Computed values

Formula	Space group	System	measured	Theory	Remark	Result
YMnAu4	-	(110)-oriented slab, about 8 Å thick, with Cu for the outermost Au	-	HSE06	-	maximum local spin moment 4.522 Bohr magnetons
tetragonal manganese sulfide (MnS)	I-4m2, No. 119	-	MnS (α, Fm-3m): ordered moment = 5 μB (for Mn, 4.2 K)	r²SCAN	-	maximum local spin moment 4.146 Bohr magnetons
triclinic La4Co3NiO10	P-1, No. 2	-	-	r²SCAN	-	maximum local spin moment 2.502 Bohr magnetons
trigonal potassium chromium disulfide (KCrS2)	P-3m1, No. 164	-	KCrS2 (R-3m): ordered moment = 3.04 μB (powder, for Cr, neutron diffraction)	r2SCAN+SOC	-	maximum local spin moment 3.087 Bohr magnetons; maximum absolute site-resolved orbital moment m_orb 0.017 Bohr magnetons
Sr3Gd4O9	R3	-	-	BEEF-vdW	-	maximum local spin moment 6.765 Bohr magnetons
orthorhombic aluminum tetraoxycarbide (Al4CO4)	Cmc21, No. 36	rhenium-on-aluminum substitution (Re_Al) (site 3 of 3), 1 in 16	-	PBEsol	doubtful: two programs disagree under PBEsol	maximum local spin moment 0.788 Bohr magnetons
trigonal Na2UF6	P-3, No. 147	-	-	r2SCAN-L	-	maximum local spin moment 1.986 Bohr magnetons
trigonal Cs2SrMnBr6	P-3m1, No. 164	(10-10) facet, 6.7 Å film	-	PBEsol	-	maximum local spin moment 4.473 Bohr magnetons
USbSe	P4/nmm	(100) surface, 10.2 Å film	-	LDA	doubtful: differences from other cells or methods may come from unequal k-meshes, smearings or other settings	maximum local spin moment 2.175 Bohr magnetons
ScInMnSe3	Cmcm	(110) surface, 7.4 Å film	-	HSE06	not the ground state	maximum local spin moment 4.323 Bohr magnetons
tetragonal Sr2CoTcO6	I4/m, No. 87	(100) facet, 5.5 Å film	-	r²SCAN	not the ground state	maximum local spin moment 2.442 Bohr magnetons
hexagonal VMo2NbSe8	P-6m2, No. 187	chlorine-on-selenium substitution (Cl_Se) (site 4 of 4), 1 in 24	-	r²SCAN	-	maximum local spin moment 1.119 Bohr magnetons
Ag2Cr2SiS6	C2/m	(010) surface, 5.1 Å film	-	HSE06	not the ground state	maximum local spin moment 3.233 Bohr magnetons
monoclinic MgMnBi2S4Br2	C2/m, No. 12	-	-	PBEsol	not the ground state	maximum local spin moment 4.231 Bohr magnetons
tetragonal Hf2FeCu	P4/mmm, No. 123	(110) facet, 6.6 Å film	-	PBEsol	-	maximum local spin moment 0.000 Bohr magnetons
monoclinic Li2NiO3	C2/m, No. 12	(010) facet, 4.2 Å film	-	r²SCAN	-	maximum local spin moment 1.850 Bohr magnetons
Cs2CoSiO4	Cmc21	-	-	PBEsol+SOC	-	maximum local spin moment 2.455 Bohr magnetons; maximum absolute site-resolved orbital moment m_orb 0.183 Bohr magnetons
triclinic CuV2F12	P-1, No. 2	two-dimensional crystal, 2 layers	-	BEEF-vdW	-	maximum local spin moment 0.721 Bohr magnetons
monoclinic CsVP2S7	C2, No. 5	-	-	r2SCAN+D3(BJ)	-	maximum local spin moment 1.805 Bohr magnetons
tetragonal TiMnO4	I-4m2, No. 119	-	-	BLYP	-	maximum local spin moment 2.649 Bohr magnetons
Ba3VO6	Cmc21	Cs substituting for Ba (7-fold site), 8.33% Cs	-	LDA	doubtful	maximum local spin moment 0.598 Bohr magnetons
Pu2SOF2	P-4m2	-	-	HSE06	doubtful: the result may have an error that comes from the set-up or the analysis	maximum local spin moment 4.567 Bohr magnetons
trigonal InCdGaF6	P312, No. 149	oxygen-on-fluorine substitution (O_F), 1 in 18	-	PBEsol	doubtful: the result may have an error that comes from the set-up or the analysis	maximum local spin moment 0.166 Bohr magnetons
monoclinic Ba2OFAt	C2/m, No. 12	lanthanum-on-barium substitution (La_Ba) (5-fold site), 1 in 12	-	TASK	doubtful: the result may have an error that comes from the set-up or the analysis	maximum local spin moment 0.128 Bohr magnetons